First-principles data

With HSE06, we obtain for LiZn2BS4 (Pmc21) a net magnetic moment of 0.0 μB per atom. Calculations on a (100)-oriented cristobalite-type BAsO4 surface (No. 82) with r²SCAN yield a surface energy of 0.7 J/m². Calculations on a (110)-oriented Gd3SiON3H2 surface (No. 36) with r²SCAN yield an ionization potential of 4.1 eV. Calculations on Mo6RhGa (No. 200) with r²SCAN yield a net magnetic moment of 0.0 μB per atom. With r2SCAN+rVV10, we obtain for LiAl5Sb4Te2 (No. 5) a density of 4.18 g/cm³. Calculations on a (010)-oriented MgAl2SiN4 surface (No. 7) with RPBE yield an adsorption energy of C by RPBE of 4.72 eV. Calculations on Rb2CoTe3O12 (P-1) with r2SCAN+U yield a largest atomic moment of 0.95 μB, a magnetisation of 0.00 T and a lead of parallel spins over the best other order of -1 meV per magnetic atom. Calculations on NiBe3 (No. 225) with r²SCAN yield a theoretical band gap of 0.0 eV. With HSE06, we obtain for Rb2BaMo2O8 (No. 166) a theoretical least direct gap of 6.14 eV. With r²SCAN, we obtain for Nb14O17 (No. 65) a formation energy of -2.4 eV per atom. With r2SCAN+rVV10, we obtain for AgIn3Se5 (P1) a density of 5.60 g/cm³, an energy above competing phases of 1 meV/atom and a cohesive energy of 3.33 eV/atom. Calculations on CsSrPt4Sn4 (P4/mmm) with r2SCAN+rVV10 yield a density of 9.37 g/cm³, an energy above competing phases of 136 meV/atom, a cohesive energy of 4.67 eV/atom and a states at Fermi level of 0.46 per eV per atom. Calculations on NaAl3Si2F18 (No. 164) with HSE06 yield a theoretical band gap of 9.1 eV. Calculations on CaLaBiHfO6 (No. 146) with r²SCAN yield a shear modulus of 49 GPa and a Young's modulus of 130 GPa. With a hybrid's calculation of manganese's light (HSE06 ΔSCF on r2SCAN+U's structure, scaled to measurement), we obtain for Mg2ZnO3 (No. 36) an energy of Mn²⁺'s emission of 2.33 eV. Calculations on NaNbO3 (No. 2) with r²SCAN yield a formation energy of -2.7 eV per atom. Experiment gives NaNbO3 (Pbcm) a formation enthalpy of -1315.9 kJ/mol (298 K). With HSE06, we obtain for Cu2ZnGeTeS3 (Cm) a volume of 21 Å³ per atom. With PBEsol, we obtain for a (130)-oriented ScRh5Al7 surface (No. 44) a surface energy of 1.7 J/m². Calculations on LiCrGeO4 (No. 91) with r2SCAN+U yield a bulk modulus of 169 GPa. Calculations on a (1-10)-oriented CuPd(HCO3)(NO3)3 surface (No. 2) with r2SCAN+U+rVV10 (remark: perhaps lowered by a distortion) yield a surface energy of 0.6 J/m². With HSE06, we obtain for Hg2ScIn3Sn2S12 (No. 12) a theoretical least direct gap of 1.65 eV. With PBEsol, we obtain for ScIn3S6 (No. 146) a net magnetic moment of 0.0 μB per atom. With r²SCAN, we obtain for ordered NaIn0.5Ga0.5Se2 (No. 10) a density of 4.67 g/cm³, an energy above competing phases of 35 meV/atom and a cohesive energy of 3.17 eV/atom. With r²SCAN, we obtain for MgPt2Al2 (No. 164) a formation energy of -1.0 eV per atom. Calculations on Ba5Ca3Te8 (R-3m) with HSE06 yield a theoretical least direct gap of 2.16 eV and a theoretical band gap with spin-orbit coupling of 1.87 eV. With r²SCAN, we obtain for the (112) surface of YMoN2 (Pnma) a work function of 3.8 eV. With r²SCAN, we obtain for Fe3CrN4 (No. 115) a shear modulus of 62 GPa and a Young's modulus of 167 GPa. Calculations on Ga4SeS3 (P63/mmc) with r²SCAN yield a theoretical band gap of 2.0 eV. With r²SCAN, we obtain for a (001)-oriented MnFe5Al2 surface (No. 115) a work function of 3.7 eV. Calculations on Ac6Si2O3N6 (P-1) with r2SCAN+rVV10 yield a density of 8.96 g/cm³, an energy above competing phases of 64 meV/atom and a cohesive energy of 6.17 eV/atom. With r²SCAN, we obtain for V13S25 (No. 147) a theoretical band gap of 0.0 eV. Calculations on Tb4Ga13 (No. 229) (compare: mixture) with BEEF-vdW against the same mixture relaxed again yield an energy in BEEF-vdW above the mixture of its competing phases of 30 meV per atom.